Computed values

* La2AsO2 in I4/mmm, No. 139, lattice fixed to that of Y2AsO2: HSE06 wavenumber of the lowest-lying optical phonon at the Brillouin zone centre (negative if imaginary) 130.5 cm^-1
* CdHe2HfF6 in Fm-3m: LDA ΔHf -2.67 eV/atom
* TlIrZrMg in F-43m, No. 216: TM cell volume per atom 18.1 Å³ per atom
* ZnSe (zinc selenide) in P4_2/mnm, No. 136: WC ΔHf -0.61 eV/atom; vs experiment: ZnSe (F-43m): formation enthalpy = -170 kJ/mol (give or take 0.022, at room temperature, by oxide-melt solution calorimetry)
* rock-salt scandium monoselenide in Fm-3m, No. 225, -2% biaxial strain parallel to (001): MACE-MPA-0 (machine-learned potential) (remark: without LO-TO splitting) highest Γ-point phonon frequency 229 cm^-1
* HfRu2Ge2 in I4/mmm, No. 139: r2SCAN volumetric mass density 10.63 g/cm^3, mean nearest-neighbour distance 2.541 angstrom, cell parameter a 4.158 angstrom, cell length c 9.504 angstrom, Ru-site bond length averaged over the 4 nearest neighbours 2.393 angstrom
* IrGa2 in Fm-3m: N12-SX computed band-gap energy 0.00 eV
* AlHfTaO6 in P42nm, on the lattice of ScHfTaO6: r²SCAN+D3(BJ)-ATM low-frequency dielectric constant 47.5
* LiZrIrPb in F-43m, on the lattice of LiZrIrSn: MS2 computed band-gap energy 1.65 eV
* NaO3 (sodium ozonide) in P2_1, No. 4: r2SCAN D(E) averaged from about 0.2 eV below to about 0.2 eV above EF 1.145 states/eV per atom
* zircon-type ScPO4 in I41/amd: r2SCAN (remark: without LO-TO splitting) highest Γ-point phonon frequency 1081 cm^-1
* SnCu2Ca in R-3m, No. 166: r2SCAN D(E) averaged from about 0.2 eV below to about 0.2 eV above EF 0.242 states/eV per atom, Drude plasma energy ħω_p averaged over directions 4.642 eV, basal-plane Drude plasma energy ħω_p 5.305 eV, ωp ∥ c 2.891 eV, mean ρ0 × λ over crystal directions 20.01 10⁻¹⁶ Ω m², in-plane ρ0 × λ (⊥ c) 16.10 10⁻¹⁶ Ω m²
* In3Al2P2As3 in R3m, +0.5% biaxial strain in the (0001) plane: HSE06 cell parameter a 4.156 angstrom, cell length c 50.70 angstrom, volumetric mass density 4.501 g/cm^3, mean nearest-neighbour distance 2.503 angstrom, minimum first-shell coordination distance d_min of In 2.549 angstrom, longest center-to-vertex distance in the In coordination polyhedron 2.631 angstrom
* PbTl2I3Cl in Cm, No. 8: SevenNet-0 (machine-learned potential) (remark: doubtful: it relaxed to a cell whose proportions differ from the given one's by over 8%) cell volume per atom 46.2 Å³ per atom
* ZrHf3Sc in Cm, No. 8: PBEsol longitudinal wave velocity of the polycrystalline aggregate 3.812 km s⁻¹, transverse sound velocity vt of the polycrystalline aggregate 2.007 km s⁻¹, θD from the mean sound velocity 239.0 K
* ordered In0.4Al0.6P0.4Sb0.6 in R3m, No. 160: r2SCAN volumetric mass density 4.397 g/cm^3, mean nearest-neighbour distance 2.557 angstrom, cell parameter a 4.279 angstrom, cell length c 52.70 angstrom, P-site bond length averaged over the 4 nearest neighbours 2.548 angstrom
* Zn6ZrY in P-6m2, No. 187: OFR2 D(E) averaged from about 0.2 eV below to about 0.2 eV above EF 0.445 states/eV per atom
* Al4P2AsSb in Pmm2: PBEsol wavenumber of the lowest-lying optical phonon at the Brillouin zone centre (negative if imaginary) 67.03 cm^-1
* CaGeTe2 in R-3m, No. 166, at a pressure of 2 GPa: r²SCAN0 computed band-gap energy 2.75 eV
* GaSCl in P2_1/m, No. 11: DD-RSH-CAM computed band-gap energy 5.33 eV
* Ca2ZrSnN4 in P2/m, at 2 GPa: GLLB-SC computed Eg^dir 2.860 eV
* Pd4Cr in I4/m, No. 87: LDA (remark: not the ground state) magnetization M 0.60 Bohr magnetons per atom
* Pt5W in R32, No. 155: SevenNet-0 (machine-learned potential) incompressibility 267 GPa
* Heusler SnCo2Sc, -1.5% biaxial strain parallel to (001): LDA computed band-gap energy 0.00 eV
* ScMgSe2 in R-3m, No. 166: r2SCAN in-plane ρ0 × λ (⊥ c) 14.58 10⁻¹⁶ Ω m², c-axis resistivity–mean free path product 28.81 10⁻¹⁶ Ω m²
* La3Ge in I4/mmm, No. 139, lattice fixed to that of La3Sn: PBEsol mean nearest-neighbour distance 3.450 angstrom, Ge-site bond length averaged over the 12 nearest neighbours 3.496 angstrom
* Al3CuCa3Ge2 in P-62m, No. 189: PBEsol D(E) averaged from about 0.2 eV below to about 0.2 eV above EF 0.228 states/eV per atom, Voigt–Reuss–Hill shear modulus 53.35 GPa, isotropic Young's modulus in the Voigt–Reuss–Hill (VRH) scheme 125.5 GPa, single-crystal elastic constant C11 123.4 GPa, single-crystal elastic constant C12 31.92 GPa, single-crystal elastic constant C13 34.58 GPa
* AuKH2 in R-3m, No. 166: PBEsol incompressibility 13 GPa
* ordered Zr0.5Ti0.5CoCuIn in P-4m2, No. 115, +1.6% biaxial (110) strain at constant perpendicular cell length: HSE12s+SOC computed band-gap energy 0.00 eV
* CoRuHf4 in I422, No. 97: HSE03 (remark: without LO-TO splitting) highest Γ-point phonon frequency 247 cm^-1
* AlMoB4 in P6/mmm, No. 191, -2.4% uniaxial deformation along [1-100], cell otherwise fixed: HSE06 wavenumber of the lowest-lying optical phonon at the Brillouin zone centre (negative if imaginary) 142.4 cm^-1
* ordered K3AuI0.5Br1.5 in C2, No. 5: HSE06 computed band-gap energy 3.81 eV